fluorite hafnium(IV) oxide
functional: DFT (PBEsol)
remark: without LO-TO splitting
ω<sub>max</sub>(Γ): 590 1/cm
experiment: HfO2 (P21/c): highest zone-centre phonon 773 cm⁻¹ (Raman scattering)

tetragonal Al1 Au1 O1 Se1 in P4/nmm, #129
functional: MACE-MPA-0 (machine-learned potential)
average volume per atom: 16.9 Å3/atom

orthorhombic SiCN<sub>2</sub>H<sub>5</sub>BrCl<sub>2</sub> in Pmm2, #25, under 2 GPa pressure
functional: rev-vdW-DF2
largest C–ligand distance in the first coordination shell: 1.090 angstrom
volume strain ε<sub>V</sub>: -7.732 %

La2ScAlO6 in P4/mmm, at 4 GPa
functional: DFT (PBEsol)
remark: doubtful
hole effective mass (harmonic mean over directions): 0.908 m_0

Pb3ZrSn2O9 in Pmm2, +0.5% biaxial strain in the (001) plane
functional: r2SCAN meta-GGA
remark: doubtful
hole effective mass (harmonic mean over directions): 0.804 m_0

monoclinic Mg2 O6 Si1 Ti1 in Cm, #8
functional: DFT-LDA
electron effective mass: 1.73 m_0

orthorhombic anhydrous magnesium sulfate in Cmcm, #63, applied [010]–[100] shear of +1.8%
functional: DFT (PBE)
average nearest-neighbour interatomic distance: 1.574 angstrom
shortest O–neighbor distance in the first coordination shell: 1.465 angstrom
largest O–ligand distance in the first coordination shell: 1.513 angstrom

NbMo3Se8 in Pmm2, -1.5% uniaxial strain along [001]
functional: GFN1-xTB (tight binding)
remark: doubtful: it relaxed to a cell whose proportions differ from the given one's by over 8%
D(E) averaged from about 0.4 eV below to about 0.4 eV above E<sub>F</sub>: 0.319 states/eV per atom
total energy per atom referenced to zero strain: 1.644 meV per atom
uniaxial stress (+ tensile, − compressive): -1.861 GPa

TaW3S7Se in P3m1
functional: GFN1-xTB (tight binding)
elastic stiffness coefficient c<sub>33</sub>: 88.46 GPa
elastic stiffness coefficient c<sub>44</sub>: 6.88 GPa
Poisson's ratio (Hill): 0.294

rhombohedral Ca1 O6 Sc2 Zr1 in R32, #155
functional: DFT (PBEsol)
theoretical E<sub>g</sub> (direct): 3.132 eV

monoclinic Al2 Ga1 N4 Y1 in Cm, #8
functional: PET-OMat-S (machine-learned potential)
K<sub>0</sub>: 148 GPa

cubic Al1 Ge1 La1 O6 Ti1 in F-43m, #216
functional: DFT (PBE)
formation energy from the elements: -2.67 eV/atom